First-principles data

Calculations on La4PdAg3 (P4/mmm) with GGA-PBEsol yield a V/N of 25.7 Å^3/atom.
With BEEF-vdW, we obtain for Mg3AuZn2 (P4/mmm) a V/N of 18.4 Å^3/atom.
With MACE-MPA-0 (machine-learned potential), we obtain for Ru4Mn2SbAs (P4/mmm, #123) a V/N of 14.5 Å^3/atom.
With MACE-MPA-0 (machine-learned potential), we obtain for CuSrO2 (P21/m, #11) a V/N of 14.7 Å^3/atom.
With GGA-PBEsol, we obtain for InCaClBr2 (Cmcm, #63) a V/N of 29.8 Å^3/atom.
With r²SCAN, we obtain for Ir8RhTi3 (P2/m, #10) a V/N of 14.2 Å^3/atom.
Calculations on CuRb2Cs3Sb2 (R-3m, #166) with GGA-PBEsol yield a V/N of 40.5 Å^3/atom.
With GGA-PBEsol, we obtain for ZnAl3Au2Sc3 (Cm, #8) a V/N of 17.7 Å^3/atom.
Calculations on IrCu (P4/nmm) with PET-OMat-S (machine-learned potential) yield a V/N of 13.3 Å^3/atom.
Calculations on ilmenite SnMgO3 with rigid-ion Morse (force field) yield a V/N of 11.5 Å^3/atom.
Calculations on ordered Zr0.5Ti0.5Pd (P4/mmm, #123) with HSE yield a V/N of 17.0 Å^3/atom.
Calculations on SnZn2GeAs4 (C2, #5) with GGA-PBEsol yield a V/N of 23.7 Å^3/atom.
Measurements on WN (P-6m2) find a volume of 10.23 Å³/atom (diffraction). Calculations on WN (I41md, #109) with r2SCAN+SOC yield a V/N of 10.2 Å^3/atom.
Calculations on Hg3ZnPd4La2 (C222, #21) with r²SCAN yield a V/N of 21.7 Å^3/atom.
With GGA-PBEsol, we obtain for Zn2Cd2MgS5 (Imm2, #44) a V/N of 22.0 Å^3/atom.
With PET-OMat-S (machine-learned potential), we obtain for Ni6PtPd3Co6 (Fmm2, #42) a V/N of 12.1 Å^3/atom.